Calculated properties

crystal, symmetry, case, method, remark, volume [Å³ per atom], observed
SnSrTi2O6, P4/mmm, -, MACE-MPA-0+D3(BJ) (machine-learned potential), -, 12.1, -
ordered Hf1.5Ti1.5N2O3, Cm, under biaxial strain of +1.2% in the (001) plane, SevenNet-l3i5+D3(BJ) (machine-learned potential), -, 12.9, -
ordered Hg3P0.5As1.5, R-3m, -, PET-MAD-S 1.6 (machine-learned potential), -, 26.4, -
Ba3ZrTi2Se9, P4mm, -, r²SCAN, -, 27.1, -
CdZn, P-6m2, -, LDA, -, 16.7, -
WC2, P63/mmc, -, PBEsol, -, 9.2, -
spinel MgNi2O4, -, -, PBEsol, -, 9.8, -
H2TaNbO6, R3, -, PBE, -, 9.2, -
ordered Sc0.25Al0.75N, Pm-3m, +3% [110] uniaxial strain, PET-MAD-S 1.6 (machine-learned potential), -, 9.3, -
CaSnO3, R-3, under an applied pressure of 3 GPa, PBEsol, -, 13.1, CaSnO3 (R-3) at ambient pressure: volume 13.29 Å³/atom (diffraction)
8H-ZnS, P63mc, +2% uniaxial strain along [0001], PBE, -, 20.4, "unstrained ZnS (8-layer polytype, P63mc): volume 19.71 Å³/atom (diffraction)"
KCO2, C2/m, -, PBEsol, -, 15.1, KCO2 (Pbam): volume 14.35 Å³/atom (diffraction)
orthorhombic Ba2LaCu3O7, -, -, MACE-MPA-0 (machine-learned potential), -, 14.3, -
LuPb2AsO6, P4/mmm, -, PBEsol, -, 13.4, -
MgAl2SnO6, R32, under an applied pressure of 8 GPa, rigid-ion Morse (force field), -, 9.2, -
LiCr4Ni3O12, Im-3, -, PBE+U, -, 9.8, -
Hg2ZnTe3, I-4m2, -, PET-MAD-S 1.6 (machine-learned potential), -, 33.0, -
BePbF4, Pnma, at 1 GPa, rev-vdW-DF2, -, 13.9, BePbF4 (Pnma) at ambient pressure: volume 12.91 Å³/atom (diffraction)
PbAs2O6, P-31m, under an applied pressure of 2.5 GPa, PBE, -, 13.0, -
Mn2P2S3Se3, R3, +3% biaxial strain in the (0001) plane, rev-vdW-DF2, -, 22.3, -
1T-SnSe2, -, -1% [1-100] uniaxial strain, PBE+D3, -, 26.4, unstrained SnSe2 (P-3m1): volume 25.73 Å³/atom (diffraction)
HfS2, P42/mnm, -, PET-OMat-S (machine-learned potential), -, 22.9, -
CdMnTe2, R3m, -0.75% uniaxial strain along [11-20], PBE, not the ground state, 34.0, -
TaNbC2, P-6, -0.8% biaxial strain in the (0001) plane, PBEsol, -, 11.8, -